Computed values

La6RhSe3S2 (space group C2/m) by r²SCAN+rVV10 → L* value 54, redness (a*) 8, color parameter b* -12, metric chroma C*$_{ab}$ 14
hcp Ir (space group P63/mmc) by r²SCAN → atomic volume 14.3 A^3/atom [experiment: Ir (Fm-3m): volume = 14.15 Å³/atom (diffraction)]